[rigid-ion Morse (force field)] trigonal zirconium silicate (ZrSiO4) (P-3m1, no. 164): volume = 24 Å³ per atom [observed: ZrSiO4 (I41/amd): volume = 10.99 Å³/atom (diffraction)]
[rigid-ion Morse (force field)] monoclinic Mg5O6Zn (C2/m, no. 12), -1% equibiaxial strain in (001): volume = 9 Å³ per atom
[rev-vdW-DF2] MnPS3 (C2/m), +1.6% biaxial strain in the (001) plane: volume = 20 Å³ per atom
[GGA-PBEsol] orthorhombic Ag2AuSn2 (Aea2, no. 41): density of states within about 0.2 eV of the Fermi level = 0.299 states/eV per atom
[LDA] SnCdSSe, sheet, -0.8% biaxial strain in its plane (remark: doubtful): electron affinity = 4.1 eV
[LDA] LaYO3 (P-3m1), +2.4% biaxial strain in the (0001) plane: energy relative to the unstrained cell = 11.34 meV/atom, mean in-plane stress, positive in tension = 5.207 GPa
[HSE06@PBE] cubic perovskite calcium stannate: calculated smallest direct gap = 4.478 eV
[r²SCAN] cristobalite-type boron phosphate: lattice constant a = 4.355 Å, lattice constant c = 6.662 Å, density = 2.781 g/cm³, mean distance to the nearest neighbour = 1.474 Å, shortest distance from B to its first shell of neighbours = 1.464 Å, longest distance from B to its first shell of neighbours = 1.464 Å [observed: a = 4.338, c = 6.651 Å (tetragonal, ordered low-cristobalite superstructure, 293 K, powder X-ray diffraction with LaB6 standard), density = 2.802 g/cm³ (high-cristobalite type, X-ray density)]